Simulation summary

Q: What does r2SCAN0 give for beta-SeCl4?
A: The atomic volume is 29.1 Å³ per atom.
In the lab, SeCl4 (C2/c) shows a volume of 27.18 Å³/atom (diffraction).

Q: What does r2SCAN0 give for hexagonal Ba4Ge3S9Cl2 (#173) (geometry optimized at the r²SCAN+rVV10 level)?
A: The computed band gap Eg is 4.73 eV.
In the lab, Ba4Ge3S9Cl2 (P63) shows a band gap of 2.91 eV (hexagonal).